DFT results

MgMnBi₂S₄Cl₂ (C2/m, monoclinic), neutral V_Bi center, 30-atom host supercell, chemical potentials taken from the elemental phases / PET-OMat-S (machine-learned potential) (remark: not the ground state) / formation energy: 1.5 eV
LaVO4 (P21/c) / DD-r2SCANH / calculated widest gap near the Fermi level: 6.253 eV / calculated gap between filled and empty levels: 6.253 eV [observed: band gap 3.5 eV (monoclinic monazite, powder)]
CaMn₂Bi₂ (P2₁/m, monoclinic), (010) surface plane, 8.1 Å thick / GGA-PBEsol (remark: not the ground state) / surface energy: 0.8 J/m2
Sn₂O₃ (C2/m, monoclinic) / HSE06+D3(BJ) / calculated band gap: 2.0 eV
MoCo₅ (P6̄2m, hexagonal) / GGA-PBEsol / density of states within about 0.4 eV of the Fermi level: 1.216 states/eV per atom / spin polarisation near the Fermi level: -13.89 % / largest spin moment on one atom: 0.876 μB
Mg₄In₃ (P6₃/m, hexagonal), (0001) surface plane, 5.3 Å thick / r2SCAN meta-GGA / mean distance to the nearest neighbour: 3.044 Å / distance between the film's outermost nuclei: 2.799 Å / shortest distance between two atoms: 3.034 Å
CoPt₂Ni (R3̄m, rhombohedral), (112̄0) surface plane, 8.0 Å thick / r2SCAN meta-GGA / surface energy: 2.2 J/m2
LuSi₂NbO₈ (I4̄, tetragonal), neutral V_Si center (site 1 of 2), 60 atoms/cell / r2SCAN meta-GGA / net spin moment of the cell: 4 μB / largest spin moment on one atom: 0.718 μB
BaTlAs (P3m1), (11-20) surface, 11.5 Å film / r2SCAN+D4 / surface energy: 0.5 J/m2
CsAgCl₂, (001)-cut slab, ca. 11 Å thick / GGA-PBEsol / electron affinity: 2.7 eV
MnFe₆Ge (P6̄m2, hexagonal), Cr_Fe center (site 2 of 2), sublattice concentration 1/18 / GGA-PBEsol (remark: doubtful) / lattice constant a: 4.985 Å / lattice constant c: 4.011 Å / mean distance from the doped site to its 12 nearest neighbours: 2.483 Å / change in volume per atom: 0.924 %
rhombohedral Al₄C₃, Na_Al center (1-fold site), 25% Na-doped / r2SCAN meta-GGA / lattice constant a: 3.434 Å / lattice constant c: 27.17 Å / mean distance from the doped site to its nearest neighbour: 2.464 Å / change in volume per atom: 15.34 %
HfTi3Se8 (P-3m1) / N12 / density of states within about 0.4 eV of the Fermi level: 0.345 states/eV per atom
LiSr₂AgO₄ (P4/mmm, tetragonal), neutral V_Ag center, 32-atom host supercell, chemical potentials taken from the elemental phases / DFT-LDA (remark: doubtful: it includes the strain energy of another functional's geometry) / formation energy: 4.5 eV
Ba₃GaO₅ (I4/mcm, tetragonal), neutral V_Ga center, 36-atom host supercell, chemical potentials taken from the elemental phases / HSE06 hybrid DFT (remark: doubtful: it includes the strain energy of another functional's geometry) / formation energy: 4.6 eV
Li6AgPdGa4Al6 (P-62m) / r2SCAN meta-GGA / formation energy: -0.3 eV/atom
ZrNiSi (Imm2, orthorhombic), (100) surface plane, 5.9 Å thick / DFT-LDA / density of states within about 0.2 eV of the Fermi level: 0.791 states/eV per atom
MgCd₃S₄ (P3m1, trigonal), Au_Cd center (site 1 of 3), sublattice concentration 1/12 / r2SCAN meta-GGA (remark: doubtful: the moment doesn't fit the electron count, so bands are partly filled on this k-mesh) / net spin moment of the cell: 0.778 μB / largest spin moment on one atom: 0.224 μB
HfTiSe₄ (C2/m, monoclinic), 2D sheet, 2-layer slab / DFT-LDA / calculated band gap: 0.0 eV
In4Ga4PSb7 (Pm), neutral P-on-Sb antisite (site 4 of 7), 32-atom cell / HSE06 hybrid DFT / calculated widest gap near the Fermi level: 0.307 eV / calculated gap between filled and empty levels: 0.307 eV
ZrS3 (P21/m), Rh substituting for Zr, 1 in 8 / r2SCAN meta-GGA / calculated widest gap near the Fermi level: 1.018 eV / calculated gap between filled and empty levels: 0.000 eV [observed: undoped ZrS3 (ZrSe3 type, P21/m): optical gap 2.2 eV (optical absorption)]
Ge₅Si₂ (Cm, monoclinic) / r2SCAN meta-GGA / lattice constant a: 13.13 Å / lattice constant b: 3.964 Å / lattice constant c: 11.87 Å
Sc₆In₂O (Fm3̄m, cubic) / vdW-DF3-opt1 / density of states within about 0.4 eV of the Fermi level: 1.054 states/eV per atom
GeSi₄C (Imm2, orthorhombic), neutral C_Si center (next to 1 C), 30-atom host supercell, chemical potentials taken from the elemental phases / r2SCAN meta-GGA / formation energy: 1.6 eV
Mg₂PdBi (P4/mmm, tetragonal), (110) surface plane, 4.6 Å thick / r2SCAN+SOC / work function: 4.0 eV
CoNiCu2 (P-6m2), Zn substituting for Cu (next to 6 Cu and 6 Ni), 25% Zn / rVV10 / density of states within about 0.4 eV of the Fermi level: 0.894 states/eV per atom / spin polarisation near the Fermi level: -35.80 % / net spin moment of the cell: 2.987 μB / largest spin moment on one atom: 1.573 μB
Sr₂CaAg₆, (101̄0)-cut slab, t_film ≈ 7 Å, surface ∥ parent {11-20}_hex, Cd replacing the outermost Ag / HSE06 hybrid DFT / calculated band gap: 0.0 eV
double perovskite MgLa₂GeO₆ / B3LYP / calculated widest gap near the Fermi level: 6.465 eV / calculated gap between filled and empty levels: 6.465 eV
CrB-type ScSi (Cmcm), (100) surface, 4.0 Å film / r2SCAN+D3(BJ)-ATM / surface energy: 2.1 J/m2
Y₆Zn₅Sn (Immm, orthorhombic), neutral Bᵢ center, 24 atoms/cell / HISS / density of states within about 0.4 eV of the Fermi level: 0.488 states/eV per atom
Fe6GaGe (P-6m2), neutral Fe vacancy (site 2 of 2), 24-atom cell / GGA-PBEsol / mean outward shift of the defect site's first shell of neighbours: -0.024 Å / largest shift of a host atom: 0.059 Å
MgBeSnPbAs4 (I-4) / GGA-PBEsol / bulk modulus: 56 GPa